chalcostibite-type copper antimony diselenide by PET-OMAD-S (machine-learned potential) → volume per atom 23.0 Å³/atom
cubic antiperovskite Ca3GeO by HSE → volume per atom 21.0 Å³/atom [experiment: volume 21.14 Å³/atom (diffraction)]
ZrV2CuN (P4/mmm) by HSE → volume per atom 13.3 Å³/atom
Na2CdGeSe4 (I-4) by GGA-PBEsol → volume per atom 28.1 Å³/atom
SrAuZn2Si (Fmm2) by r²SCAN → volume per atom 19.9 Å³/atom
TaNi2In (Fm-3m) by PET-OMAD-S (machine-learned potential) → volume per atom 14.2 Å³/atom
Zn5S4Te (R3m), at 3 GPa by r2SCAN+SOC → volume per atom 20.4 Å³/atom
YCo2P2 (Fmmm) by r2SCAN+rVV10 → volume per atom 13.6 Å³/atom
Li2BaCaSb2 (P-3m1) by PBE0 → volume per atom 27.8 Å³/atom
NbCu (P2/m) by SCAN+rVV10 → volume per atom 14.6 Å³/atom
bismuth oxysulphide (Bi2O2S) (P-3m1) by TM → volume per atom 18.4 Å³/atom
La2Sc3P4As (Imm2), +1.6% biaxial strain in the (010) plane by r²SCAN → volume per atom 23.5 Å³/atom
BaMg2AuZn (I4mm) by rev-vdW-DF2 → volume per atom 25.3 Å³/atom
Li2PdSb (F-43m) by WC → volume per atom 15.8 Å³/atom
GaAlAs2 (P3m1) by PET-MAD-S 1.6 (machine-learned potential) → volume per atom 22.9 Å³/atom
KNa2ZnH5 (Immm), -0.5% biaxial strain in the (001) plane by PET-MAD-S 1.6 (machine-learned potential) → volume per atom 12.6 Å³/atom
HfZrPtN (P-6m2) by r2SCAN-L → volume per atom 15.6 Å³/atom
Y2Cu2Te (P-6m2) by GGA-PBEsol → volume per atom 22.4 Å³/atom
NaCuC2 (P4/mmm), +0.5% uniaxial strain along [100] by r2SCAN+D4 → volume per atom 16.8 Å³/atom
ScGaAl2N4 (Pm), -1% biaxial strain in the (100) plane by GGA-PBEsol → volume per atom 11.4 Å³/atom
BeMg4Se5 (I-4) by MACE-MPA-0 (machine-learned potential) → volume per atom 25.0 Å³/atom
stannous sulfide (SnS) (Pnma), +1.2% uniaxial strain along [001] by GGA-PBEsol → volume per atom 23.5 Å³/atom [experiment: unstrained SnS (Pnma): volume 24.19 Å³/atom (diffraction)]
Cu2ZnCl4 (I-42m) by PET-OMat-S (machine-learned potential) → volume per atom 22.6 Å³/atom
Cu3GaS4 (I-42m) by MS-B86bl → volume per atom 18.2 Å³/atom